ordered Ge$_{0.75}$Sn$_{0.25}$ (space group R3m, no. 160) by r2SCAN => mean atomic volume 25.9 Å³/atom
Au2Ga (space group I4/mmm) by PBEsol+D3(BJ) => mean atomic volume 16.2 Å³/atom; vs expt.: Au2Ga (Cmc21): volume 16.81 Å³/atom (diffraction)
AgAu$_{2}$CuNa$_{12}$O$_{8}$ (space group Amm2, no. 38) by PBE => mean atomic volume 18.3 Å³/atom
Si7C (space group P-43m) by r2SCAN => mean atomic volume 17.3 Å³/atom
Ge$_{2}$Ni$_{3}$PtSi$_{2}$ (space group Pm, no. 6) by PET-OMat-S (machine-learned potential) => mean atomic volume 13.7 Å³/atom
Ag$_{4}$Al$_{7}$Co (space group P2/m, no. 10), under an applied pressure of 4 GPa by r2SCAN => mean atomic volume 15.8 Å³/atom
ordered HgBr$_{0.5}$I$_{0.5}$ (space group I4mm, no. 107), (110) biaxial strain, ε = +3% by r2SCAN => mean atomic volume 36.5 Å³/atom
Ga6Se7 (space group P21/m), at 8 GPa by PET-OMat-S (machine-learned potential) => mean atomic volume 19.6 Å³/atom
AsIn$_{3}$P$_{2}$ (space group P3m1, no. 156) by SevenNet-0 (machine-learned potential) => mean atomic volume 27.3 Å³/atom
beta-silicon nitride (space group P6$_{3}$/m, no. 176), (0001) biaxial strain, ε = +0.5% by PET-OMat-S (machine-learned potential) => mean atomic volume 10.7 Å³/atom; vs expt.: unstrained Si3N4 (P63/m): volume 10.42 Å³/atom (diffraction)
HfMo$_{2}$N$_{4}$V (space group Pmm2, no. 25) by SevenNet-0 (machine-learned potential) => mean atomic volume 10.2 Å³/atom
Li$_{3}$Zn$_{2}$ (space group R-3m, no. 166) by PBE => mean atomic volume 15.1 Å³/atom